DFT results

Zn5In2S8 in I-4m2 / r²SCAN / theoretical lowest direct bandgap: 2.01 eV [experiment: Zn5In2S8 (P3m1): band gap 2.88 eV (powder, diffuse reflectance)]